Calculated properties

formula & symmetry & case & theory & computed smallest direct gap [eV] & lab value \\
\hline
w-BN & #186 & -1% biaxial strain in the (10-10) plane & HSE06@PBE & 9.960 & BN (hexagonal (h-BN), P63/mmc): smallest direct gap = 6.45 eV (film, doped, 300 K, photocurrent excitation spectroscopy) \\
MgO & - & - & HSE06@PBE & 6.516 & band gap = 7.8 eV (rock-salt, approximate) \\
rock-salt BaTe & #225 & +2% biaxial strain in the (001) plane & GW (G0W0@PBEsol) & 2.880 & - \\
rhombohedral Al4C3 & #166 & at 10 GPa & PBEsol & 1.901 & - \\
wurtzite LiI & - & +1.5% shear strain between [11-20] and [0001] & r2SCAN & 5.114 & LiI (P63mc): optical gap = 6.12 eV (film, exciton spectrum) \\
CaF2 & Fm-3m & -3% biaxial strain in the (001) plane & HSE06 & 9.860 & unstrained CaF2 (Fm-3m): smallest direct gap = 12.1 eV (far-UV reflectance) \\
ZnO & - & +1.6% biaxial strain in the (0001) plane & GLLB-SC & 2.342 & unstrained ZnO (wurtzite, P63mc): band gap = 3.35 eV (300 K, direct) \\
xenotime YPO4 & I41/amd & - & PBE & 5.955 & optical gap = 8.55 eV (powder, 7 K, exciton peak in VUV luminescence excitation spectrum) \\
marcasite-type FeSe2 & - & at 2 GPa & HSE06 & 2.097 & - \\
LiZnAs & #216 & on the lattice of LiZnP & HSE06@PBE & 2.221 & unstrained LiZnAs (F-43m): band gap = 1.5 eV (direct) \\
antifluorite Na2Se & - & at 1 GPa & HSE06@PBE & 3.078 & - \\
GaP & - & - & PBEsol & 1.793 & smallest direct gap = 2.74 eV (approximate) \\